| Compound | Symmetry | Case | Method | Remark | Result | experimental value |
|---|---|---|---|---|---|---|
| rhombohedral SnRb$_4$P$_2$ | #166 | - | HSE06 | - | C$_{33}$ 12.96 GPa; C$_{44}$ 6.01 GPa; polycrystalline Poisson's ratio ν (Hill average) 0.253; longitudinal sound speed in the polycrystalline material 2.507 km/s; transverse acoustic velocity v$_T$ in polycrystalline form 1.441 km/s; Debye temperature derived from elastic moduli 137.2 K | - |
| tetragonal ScCd$_2$Ge | #123 | - | LDA | - | atomic volume 19 Å³ per atom | - |
| triclinic C$_4$F$_{12}$P$_2$ | #2 | - | HSE06+D3(BJ) | - | atomic volume 14 Å³ per atom | - |
| BaPtP | P-6m2 | - | PBEsol | - | atomic volume 23 Å³ per atom | - |
| Ruddlesden-Popper TiSr$_2$O$_4$ | - | [110], [001] shear strain component = +1.2% | PBEsol | - | static dielectric constant κ 63 | unstrained TiSr2O4 (I4/mmm): static permittivity 42 (polycrystal, microwave dielectric measurement) |
| Sc6SiGeC2 | Fm-3m | -0.8% biaxial strain in the (001) plane | HSE06 | - | calculated E$_g$ 0.0 eV | - |
| tetragonal AuZnSr$_4$ | #123 | - | rev-vdW-DF2 | - | average DOS within approximately ±0.2 eV of the Fermi level 1.335 states/eV per atom | - |
| alpha-ThSi2-type LaGe2 | I41/amd | - | r2SCAN | - | frequency of the lowest Γ-point optical mode (negative values denote imaginary frequencies) 59.47 cm-1 | - |
| TiPtTe4 | P-3m1 | - | PBEsol+DMFT | - | calculated E$_g$ 0.0 eV | - |
| Sn2S3 | C2/m | - | rVV10 | doubtful: it relaxed to a cell whose proportions differ from the given one's by over 8% | atomic volume 24 Å³ per atom | Sn2S3 (Pnma): volume 23.34 Å³/atom (diffraction) |
| rhombohedral Pb$_5$Se$_4$Te | #166 | - | PBEsol | doubtful: the gap is so narrow that the bands may be inverted | conduction-band effective mass 0.11 m_0 | - |
| hexagonal Ag$_5$Ba | #191 | - | HSEsol+SOC | - | calculated E$_g$ 0.0 eV | - |